| formula | space group | case | theory | remark | result | expt. |
|---|---|---|---|---|---|---|
| LiMnPd2 | Fm-3m | - | PBEsol | - | density of states within about 0.2 eV of the Fermi level 0.290 states/eV per atom; mean Fermi velocity 6.465 10⁵ m/s; spin polarisation near the Fermi level -4.94 %; largest spin moment on one atom 3.767 μB | - |
| HgS3SeSnZn | P1 | - | PET-OMAD-S (machine-learned potential) | - | transverse speed of sound in a polycrystal 1.786 km/s; elastic Debye temperature 203.6 K | - |
| Ge3SSe3Sn | Pm | - | LDA | doubtful: it includes the strain energy of another functional's geometry | formation energy -0.28 eV per atom | - |
| Mg2N4SiSn | I-4 | - | PBE+D3 | - | hole mass (harmonic mean over directions) 1.066 m_e | - |
| Cs2FI | P4/mbm | - | PBE | - | formation energy -2.08 eV per atom | - |
| As2B3Sb | Imm2 | - | r2SCAN | - | calculated smallest direct gap 1.569 eV | - |
| CIn2NTi4 | P-3m1 | neutral titanium vacancy (next to 3 C), pure-element reservoirs, 32-atom supercell | LDA | doubtful: it includes the strain energy of another functional's geometry | formation energy 5.36 eV | - |
| hafnium(IV) silicate | F-43m | (110)-oriented surface, 11.6 Å thin film | PBEsol | - | surface energy 1.58 J/m² | - |
| In2GaSb3 | Imm2 | (010) surface, 20.3 Å film | LDA | doubtful: it includes the strain energy of another functional's geometry | surface energy 0.55 J/m² | - |
| β-indium(II) selenide | - | 2D sheet, number of layers: 1 | LDA | - | electron affinity 4.75 eV | InSe (layered, R3m): electron affinity 4.45 eV (few layers) |
| Sn2PtS2Se4 | Cm | - | HSE06@PBE | - | calculated smallest direct gap 1.476 eV | - |
| CGe2Si2Sn | Imm2 | - | PET-OMat-S (machine-learned potential) | - | lowest optical phonon at the zone centre (negative if imaginary) 71.49 cm⁻¹ | - |
| O5TaV | P21/m | (010)-oriented surface, 9.3 Å thin film | PBEsol | - | calculated smallest direct gap 1.101 eV | - |
| AgMg | R-3m | - | LDA | - | volume 17.4 Å³ per atom | AgMg (Pm-3m): volume 17.64 Å³/atom (diffraction) |
| Al4AsSb3 | P-43m | - | SevenNet-0 (machine-learned potential) | - | shear modulus (Hill average) 19.95 GPa; Young's modulus (Hill average) 53.13 GPa; highest zone-centre vibration of the computed cell 315.0 cm⁻¹; energy of mixing from AlAs and AlSb in the F-43m structure 13.26 meV/atom | - |
| Ta4AsP3 | C2 | - | PET-OMat-S (machine-learned potential) | - | formation energy -0.81 eV per atom | - |
| VNbO4 | I41md | (110) surface, 4.7 Å film | r2SCAN+rVV10 | - | ionization potential 5.64 eV | - |
| Nb3S8Sn | - | 2D sheet | PET-OMat-S (machine-learned potential) | - | formation energy -0.78 eV per atom | - |
| S3SnSr | Pnma | (010)-oriented surface, 3.9 Å thin film | PBEsol | - | mean distance to the nearest neighbour 2.487 Å; distance between the film's outermost nuclei 3.123 Å; shortest distance between two atoms 2.354 Å | - |
| NbRu3Ta2 | P4/mmm | (110)-oriented surface, 6.5 Å thin film | PBE | - | surface energy 2.29 J/m² | - |
| PtHgSn | F-43m | (110) surface, 4.5 Å film | PBEsol | - | surface energy 0.82 J/m² | - |
| K2O3Sn2 | I213 | bismuth substituting for tin, substituted fraction x = 1/8 | PBEsol | doubtful | calculated widest gap near the Fermi level 0.552 eV | - |
| As4Ga2In3Sb | Imm2 | (100)-oriented surface, 8.5 Å thin film | PBE | - | ionization potential 4.64 eV | - |
| AgS | C2/c | (010)-oriented surface, 8.5 Å thin film | PW91 | - | work function 5.19 eV | - |
| SrCaPBr | P4/mmm | (110) surface, 9.2 Å film | HSE06 | - | calculated smallest direct gap 1.312 eV | - |
| AuCu3Sn4 | P-3m1 | (10-10)-oriented surface, 3.6 Å thin film | PBEsol | - | work function 4.38 eV | - |
| B2CoNi | Pmn21 | (100)-oriented surface, 5.9 Å thin film | PBEsol | - | mean distance to the nearest neighbour 1.910 Å; distance between the film's outermost nuclei 4.399 Å; shortest distance between two atoms 1.770 Å | - |
| AsBr3Cl2Mg4 | P31m | selenium substituting for bromine, substituted fraction x = 1/9 | LAK | doubtful | calculated widest gap near the Fermi level 1.338 eV | - |
| LuO8Ta2Y | P2 | - | PBEsol | - | calculated widest gap near the Fermi level 3.975 eV; calculated gap between filled and empty levels 3.975 eV | - |
| PdS6Ta2 | C2/m | 2D sheet, number of layers: 1 | PBEsol | - | work function 5.62 eV | - |
| BrGe2N | Pmn21 | 2D sheet, number of layers: 1 | r2SCAN | - | electron affinity 4.43 eV | - |
| GST-124 | R3m | 2D sheet, number of layers: 1 | MACE-MPA-0 (machine-learned potential) | doubtful: it includes the strain energy of another functional's geometry | formation energy -0.13 eV per atom | - |